When La₃Au₃Sb₂AsH₃ in R3 is calculated with GGA-PBEsol, the K_0 is 83 GPa. When ReSSe in F-43m is calculated with vdW-DF3-opt1, the electron band mass is 0.42 m_0. We ran LDA (VWN) on delafossite ScCuO₂ in R-3m and found that its calculated direct band gap is 2.227 eV. In experiments on it, the optical gap is 3.88 eV (3-layer polytype, powder, UV-vis absorption spectra). We ran GGA-PBEsol on the Mn-Ni compound Mn₃Ni in Pm-3m (remark: doubtful) and found that its volume is 10.3 Å³ per atom. When Si₅C₃ in I-42m is calculated with Tersoff (force field), the volume is 12.5 Å³ per atom. When HfNb₃CN₃ in P3m1 is calculated with WC (remark: doubtful: it includes the strain energy of another functional's geometry), the ΔH_f is -1.26 eV atom⁻¹. We ran r²SCAN on CaMoO4 in P2/c and found that its average distance from the Mo site to its 6 nearest neighbors is 2.126 angstrom. When Ba2AuCu in P4/mmm is calculated with MS1, the ΔH_f is -0.29 eV atom⁻¹. When Ca₂CoZnO₂Se₂ in P3m1 is calculated with HSE (remark: not the ground state), the calculated energy band gap is 2.35 eV. When Al₃P₂As in P3m1 is calculated with HSE, the calculated energy band gap is 2.05 eV. We ran r2SCAN+D3(BJ) on α-Zn₂V₂O₇ (shear strain of +0.75% between the [010] and [100] directions) and found that its average ε_∞ is 4.149 and its isotropically averaged refractive index n(λ → ∞) is 2.037. When the zirconium iron oxide ZrFe₅O₃ in P31m (using the ZrTi₅O₃ cell parameters) is calculated with r²SCAN (remark: without LO-TO splitting), the top zone-centre optical mode is 535 cm^-1. We ran DFT-LDA on the silver platinum silicide AgPt₂Si in C2/m and found that its calculated energy band gap is 0.00 eV. We ran r²SCAN on Mn2OsAl3 in P4/mmm (remark: doubtful) and found that its K_0 is 139 GPa. We ran r²SCAN on the tantalum zirconium tungsten silicide TaZrWSi₆ in Fmm2 and found that its calculated energy band gap is 0.00 eV. We ran HSEsol on La2Cu in R-3m and found that its DOS near E_F (about ±0.2 eV) is 1.052 states/eV per atom and its average electron speed at the Fermi level is 3.814 10⁵ m/s. When KHIBr in P63mc is calculated with r²SCAN, the mass per unit volume is 2.488 g/cc, the average nearest-neighbor distance is 2.155 angstrom, the lattice parameter along the a axis is 5.299 angstrom, the unit-cell parameter c is 13.55 angstrom, the mean nearest-neighbour distance of Br is 1.631 angstrom and the mean nearest-neighbour distance of I is 1.986 angstrom. When the V-Cr compound V₂Cr₃ in I4/mmm is calculated with DFT-LDA, the volume is 11.4 Å³ per atom. When CaGaAsO in P6₃mc is calculated with GGA-PBEsol (remark: without LO-TO splitting), the top zone-centre optical mode is 618 cm^-1. When the Zr-Ti-Zn compound Zr₃Ti₂Zn in P4/mmm is calculated with HSE, the volume is 19.9 Å³ per atom. When MgZn₂PBr₃ in Pm (using the CdZn₂PBr₃ cell parameters) is calculated with DD-RSH-CAM, the calculated energy band gap is 3.85 eV. We ran GGA-PBEsol on Hg3MoN4 in Pmn21 and found that its volume is 15.5 Å³ per atom. When the lithium titanium fluoride Li₂TiF₆ in P-31m is calculated with DD-RSH-CAM, the calculated direct band gap is 11.10 eV. When Cs2HfI6 in Fm-3m is calculated with HSE, the ΔH_f is -1.49 eV atom⁻¹. When the potassium barium tin iodide K₂BaSnI₆ in R3 (+1.6% uniaxial deformation along [11-20]) is calculated with MACE-MPA-0 (machine-learned potential), the E_strained − E_unstrained is 0.411 meV/atom and the stress along the uniaxial loading direction (positive for tension) is 0.164 GPa. When the indium nickel vanadium bromide InNiVBr₆ in P312 is calculated with HISS (remark: not the ground state), the DOS near E_F (about ±0.2 eV) is 0.020 states/eV per atom and the largest atomic spin magnetic moment is 2.694 μ_B. We ran HSE12 on InGa₄P₂Bi₃ in R3m and found that its DOS near E_F (about ±0.2 eV) is 0.030 states/eV per atom. When LaNi2As2 in I4/mmm (+0.75% biaxial strain in the (001) plane) is calculated with PET-MAD-S 1.6 (machine-learned potential), the E_strained − E_unstrained is 0.803 meV/atom and the average in-plane normal stress (+ tensile, − compressive) is 0.989 GPa. We ran HSE on the copper cadmium gallium telluride CuCd₂GaTe₄ in I-4 and found that its lowest zone-center optical phonon frequency (negative if imaginary) is 44.00 cm^-1. When Ag₂HgGeS₂Te₂ in Fmm2 is calculated with r²SCAN, the volume is 27.7 Å³ per atom. We ran GGA-PBEsol on the potassium bromide KBr₂ in C2/m (+4.5% isotropic strain within the (100) plane) and found that its distance from potassium to the furthest atom in its first coordination sphere is 3.426 angstrom and its strain component in the direction normal to (100) is -7.011 %. We ran PET-OMat-S (machine-learned potential) on the indium aluminum antimonide InAlSb₂ in P3m1 (-1.5% isotropic strain within the (0001) plane) and found that its E_strained − E_unstrained is 4.482 meV/atom and its average in-plane normal stress (+ tensile, − compressive) is -1.485 GPa.